DFT results

Calculations on Mo2Zn2C (P63/mmc, hexagonal) with r²SCAN yield a mean density of states in a window of roughly ±0.2 eV centred on E_F of 0.752 states/eV per atom.

Calculations on LaAlO3 (Imma, orthorhombic) with r²SCAN yield a volume of 10.9 Å3/atom. Measurements on LaAlO3 (Pm-3m) find a volume of 11.11 Å³/atom (diffraction).

Calculations on HfGeO4 (I41/a, tetragonal) (-1.2% uniaxial deformation along [100]) with HSE06+BSE yield an E_b^exc of the direct-exciton ground state of 0.419 eV, a first bright exciton energy E_X of 5.902 eV and a refractive index at λ = 589 nm from the Bethe–Salpeter equation of 2.106.

Calculations on Mo6RuNi (Pm-3) with HSE06 yield a computed E_g of 0.00 eV.

Calculations on Heusler NbCo2Al (-0.8% isotropic strain within the (001) plane) with HSE06 yield a volume of 13.1 Å3/atom.

With SCAN, we obtain for HfSi2GeS8 (Cmm2, orthorhombic) a mean density of states in a window of roughly ±0.4 eV centred on E_F of 0.149 states/eV per atom.

Calculations on Ga2LuAlS6 (R3) with r²SCAN yield a volume of 19.5 Å3/atom.

Calculations on Zr3PbO8 (I-42m, tetragonal) with r²SCAN yield a lattice parameter along the a axis of 5.143 Å, a lattice parameter c of 10.65 Å, a density ρ of 7.176 g/cm3, an average nearest-neighbor distance of 2.081 Å and an avg. distance from Zr to its 4 NNs of 2.089 Å.